We ran DFT (PBEsol) on PdCoIn4 (space group P4/mmm) and found that its atomic volume is 20 Å³ per atom.

We ran DFT (r2SCAN) on CsNaMgPb (space group Ama2) (+0.75% uniaxial strain along [001]) (remark: doubtful: the average over energy may be far from the value at the Fermi level itself, and can even change the other way) and found that its electronic density of states near the Fermi level (within about 0.2 eV) is 0.304 states/eV per atom.

When TaP (tantalum phosphide) (space group I41md) (uniaxial [001] strain of -1%) is calculated with hybrid DFT (HSE06), the theoretical band-gap energy is 0.0 eV. As measured, unstrained TaP (I41md) has a band gap of 0 eV (metallic, no gap).

When ordered Ba0.5Ca0.5TiO3 (space group Cm) is calculated with MACE-MPA-0 (machine-learned potential), the atomic volume is 13 Å³ per atom.

When Mg2RuH6 (space group Fm-3m) (uniaxial [111] strain of +2%) is calculated with DFT (r2SCAN) (remark: doubtful: two programs disagree under PBEsol), the hole conductivity effective mass (directional harmonic mean) is 7.183 m_0.

When HgMg5Se4Te2 (space group P3m1) is calculated with DFT (r2SCAN), the hole conductivity effective mass (directional harmonic mean) is 0.451 m_0.

When HfCrN (space group P4/nmm) (uniaxial [001] strain of -1%) is calculated with DFT (PBEsol), the atomic volume is 12 Å³ per atom.

When TiRu2Ni (space group I-4m2) is calculated with SevenNet-0 (machine-learned potential), the bulk elastic modulus is 216 GPa.

When CeSeF (space group P63/mmc) is calculated with SevenNet-l3i5 (machine-learned potential), the atomic volume is 20 Å³ per atom.

When GePSe (space group C2/m) is calculated with r2SCAN+D3(BJ), the average distance from the P site to its 3 nearest neighbors is 2.323 angstrom.

We ran DFT (LDA) on K2CdSiTe4 (space group I-42m) (ordered, space group I-42m, 33% unlike pairs) (remark: doubtful: it includes the strain energy of another functional's geometry) and found that its configurational energy relative to the ordered I-42m structure containing 100% unlike pairs is 68.26 meV atom⁻¹.

We ran PET-OMat-S (machine-learned potential) on TaW2C (space group Cmmm) and found that its E_form is -0.1 eV/atom.

We ran DFT (PBEsol) on BaTl2O4 (space group Cmcm) (uniaxial [001] strain of +0.5%) and found that its electronic density of states near the Fermi level (within about 0.4 eV) is 0.234 states/eV per atom, its total energy per atom referenced to zero strain is 0.102 meV atom⁻¹ and its stress along the uniaxial loading direction (positive for tension) is 0.470 GPa.

We ran WC on CuGaCl4 (space group I-4) and found that its E_form is -1.0 eV/atom.

When Mn5Ga2C3 (space group R-3m) (in the unit cell of Ti5Ga2C3) is calculated with DFT (r2SCAN), the electronic density of states near the Fermi level (within about 0.2 eV) is 0.450 states/eV per atom, the DOS spin polarization near E_F is 10.06 % and the maximum atom-resolved spin moment is 3.046 μB.

We ran r2SCAN+rVV10 on CdI2-type vanadium ditelluride (+1.5% (0001) biaxial strain) and found that its net spin moment is 0.4 μ_B/atom.

When K4Au2PBi (space group Amm2) (+2% uniaxial strain along [100], other dimensions held) is calculated with hybrid DFT (HSE06) (remark: doubtful), the hole conductivity effective mass (directional harmonic mean) is 1.060 m_0.

When C4H8N3O4P (space group P1) is calculated with HSE06+D3, the longest center-to-vertex distance in the P coordination polyhedron is 1.567 angstrom.

When Ti4CrN4 (space group I4/m) (+2.4% (001) biaxial strain) is calculated with HISS, the theoretical band-gap energy is 0.0 eV.

When NbP6O12 (space group R-3) is calculated with DFT (r2SCAN), the density is 2.693 g/cm3, the nearest-neighbor distance averaged over all atoms is 1.632 angstrom, the a is 10.40 angstrom, the lattice parameter c is 9.302 angstrom and the average distance from the P site to its 7 nearest neighbors is 2.455 angstrom.

When Hf3TaSe8 (space group P-3m1) is calculated with DFT (LDA), the electronic density of states near the Fermi level (within about 0.4 eV) is 0.261 states/eV per atom.

When WCr4Mo2 (space group R-3m) is calculated with vdW-DF-C09, the electronic density of states near the Fermi level (within about 0.2 eV) is 0.675 states/eV per atom.

When PuOs2 (space group P63/mmc) is calculated with DFT (PBEsol), the atomic volume is 17 Å³ per atom. As measured, PuOs2 (Fd-3m) has a volume of 17.79 Å³/atom (diffraction).

When Ti4NiAg (space group P4/mmm) (+2% biaxial strain parallel to (110), zero out-of-plane strain) is calculated with DFT (LDA), the theoretical band-gap energy is 0.0 eV.